Within OFR2, PdZr3Hf3Sb2 [P-62m, hexagonal] ((0001)-plane biaxial strain: +1.5%) is found to have a volume of 21.4 Å³ per atom.
IrLa4O7 [C2/m, monoclinic] (P = 4 GPa) was studied in MACE-MPA-0 (machine-learned potential), where its volume equals 15.1 Å³ per atom.
Within PET-OMat-S (machine-learned potential), Al7P2NSb4 [R3m, rhombohedral] is found to have a volume of 24.3 Å³ per atom.
Al5Fe [P-62m, hexagonal] (AFM stacking of FM (10-10) layers) was studied in DFT (r2SCAN), where its volume equals 14.3 Å³ per atom.
When RhMn (Pm-3m) is measured, the volume is 14.10 Å³/atom (diffraction). CsCl-type RhMn (ferromagnetic alignment) was studied in DFT (PBEsol), where its volume equals 13.3 Å³ per atom.
Within GFN1-xTB (tight binding), Nb3TiS8 [P-3m1, trigonal] ((0001)-plane biaxial strain: -1%) (remark: doubtful: the cell isn't fully relaxed) is found to have a volume of 15.1 Å³ per atom.
Pt5NiSnSi2 [I-4m2] was studied in BEEF-vdW, where its volume equals 16.9 Å³ per atom.
Within DFT (r2SCAN), BaLi4As2 [R-3m, rhombohedral] is found to have a volume of 20.5 Å³ per atom.
Within DFT (PBEsol), IrRhNi2Al4 [R-3m] is found to have a volume of 12.6 Å³ per atom.
Within DFT (r2SCAN), Cr6GaGe [Pm-3] (+2.4% biaxial strain in the (001) plane) is found to have a volume of 12.1 Å³ per atom.
Within hybrid DFT (HSE06), Al6Co5 [Immm, orthorhombic] is found to have a volume of 12.0 Å³ per atom.
Within hybrid DFT (HSE06), ErAlSi2 [P-3m1] is found to have a volume of 19.2 Å³ per atom.
Within hybrid DFT (HSE06), Mo2Zr3C2N3 [R3m, rhombohedral] (P = 5 GPa) is found to have a volume of 11.3 Å³ per atom.
Within DFT (PBEsol), Nb4TiC4 [I4/m, tetragonal] is found to have a volume of 12.0 Å³ per atom.
As measured, RuZrSi (P-62m) has a volume of 15.78 Å³/atom (diffraction). Within DFT (PBEsol), RuZrSi [Pnma, orthorhombic] is found to have a volume of 15.8 Å³ per atom.
Within hybrid DFT (HSE06), MgCaRb2Sb2 [P21/m, monoclinic] is found to have a volume of 37.7 Å³ per atom.